Computed values

PET-OMat-S (machine-learned potential) gives SnCdS2 (space group P-3m1) an elastic stiffness c44 of 18.23 GPa, a ν_VRH of 0.347, an isotropic aggregate VP of 4.110 km s⁻¹, a transverse elastic wave velocity in the polycrystal of 1.990 km s⁻¹ and a Debye temperature from elastic wave velocities of 233.4 K.

HSE06 predicts that SrSnSb2O8 (space group C2/m) has a theoretical band gap of 3.33 eV.

OFR2 predicts that HfPo (space group Fm-3m) has a density of states within about 0.2 eV of the Fermi energy of 1.054 states/eV per atom and a ΔE relative to the NiAs-type structure of 443.5 meV/atom.

LDA predicts that CsRbWO4 (space group I-4) (on the lattice of CsRbOsO4) (remark: doubtful) has a harmonic mean of the directional hole effective masses of 4.359 mₑ.

PBEsol gives MoRu5 (space group Cmmm) (at 6 GPa) a reflectance R at λ = 589 nm of 71.20 %, an index of refraction at 589 nm of 3.639 and an index of refraction at 193 nm of 0.752.

rev-vdW-DF2 gives Zr3SnSe6Te2 (space group P1) (at 2 GPa) a theoretical band gap of 0.00 eV.

MACE-MPA-0 (machine-learned potential) predicts that AcInOTe2 (space group P4/nmm) has an E_f of -1.65 eV atom⁻¹.

Stillinger-Weber (force field) gives Cd5ZnS2Te4 (space group Cm) a mean atomic volume of 29.7 Å³/atom.

SG4 predicts that Nb3CoNi2Si3 (space group P3m1) (on the lattice of Hf3CoNi2Si3) (remark: doubtful: the average over energy may be far from the value at the Fermi level itself, and can even change the other way) has a density of states within about 0.2 eV of the Fermi energy of 0.582 states/eV per atom.

DD-PBE0 predicts that Cs3SO4H (space group P-43m) has a theoretical band gap of 5.54 eV.

r2SCAN predicts that ScFeCr2O6 (space group R3) (remark: not the ground state) has an E_f of -2.55 eV atom⁻¹.

PBEsol predicts that Pt3AgNi4 (space group P2/m) has a magnetic moment of 0.42 μ_B/atom.

GFN1-xTB (tight binding) predicts that rhombohedral tungsten disulphide (+1.5% uniaxial strain along [1-100]) (remark: doubtful: it relaxed to a cell whose proportions differ from the given one's by over 8%) has a mean atomic volume of 17.1 Å³/atom. In the lab, unstrained WS2 (R3m) shows a volume of 17.74 Å³/atom (diffraction).

rev-vdW-DF2 gives tungsten(IV) selenide (space group P2_1/m) an E_f of -0.45 eV atom⁻¹. Experiment gives WSe2 (P63/mmc) a formation enthalpy of -185.3 kJ/mol (298 K).

LDA (VWN) predicts that Sc5Pt4Sn (space group P4/mmm) has a density of states within about 0.2 eV of the Fermi energy of 0.666 states/eV per atom.

rMS-RPBEl gives full-Heusler ZrCo2Ga (-1% biaxial strain in the (001) plane) a theoretical band gap of 0.00 eV.

PET-OMAD-S (machine-learned potential) gives Ga2AlB2P5 (space group R3m) (R3m order with 36% unlike pairs) an E_f of -0.22 eV atom⁻¹.

r2SCAN+D3(BJ) gives SnGeSeTe3 (space group Cmc2_1) a density of states within about 0.4 eV of the Fermi energy of 0.273 states/eV per atom.

PBEsol gives PbSb2O6 (space group P-31m) (+0.75% uniaxial strain along [1-100]) a cell length a of 5.360 Å, a c-axis length of 5.353 Å, a density of 6.854 g/cc, a ⟨dNN⟩ of 2.070 Å, a shortest center-to-vertex distance in the Pb coordination polyhedron of 2.555 Å and a longest Pb–X distance (X = first-shell neighbor) of 2.557 Å. Experiment gives unstrained PbSb2O6 (PbSb2O6 type, P-31m) a = 5.3, c = 5.37 Å.

PBEsol predicts that SrMo2O4 (space group Imma) has a magnetic moment of 0.00 μ_B/atom.

PBEsol predicts that Au4MnNiGe2S8 (space group Amm2) has a density of 6.707 g/cc, a ⟨dNN⟩ of 2.272 Å, a cell length a of 7.611 Å, a unit-cell edge length b of 7.517 Å, a c-axis length of 11.28 Å and an average distance from the Au site to its 4 nearest neighbors of 2.464 Å.

PBEsol gives PbZnSe2 (space group P4/mmm) an E_f of -0.09 eV atom⁻¹.

HSE12 gives Ta4V2Ge5 (space group Ibam) a mean atomic volume of 15.2 Å³/atom.

r2SCAN gives paramontroseite VO2 (space group Pnma) (+2% uniaxial strain along [001], other dimensions held) a density of states within about 0.4 eV of the Fermi energy of 0.426 states/eV per atom, a spin polarization near the Fermi level of 99.95 %, a largest atomic spin magnetic moment of 0.855 Bohr magnetons, an E(ε) − E(0) of 1.585 meV/atom and a longitudinal stress in uniaxial tension (+) or compression (−) of 2.323 GPa.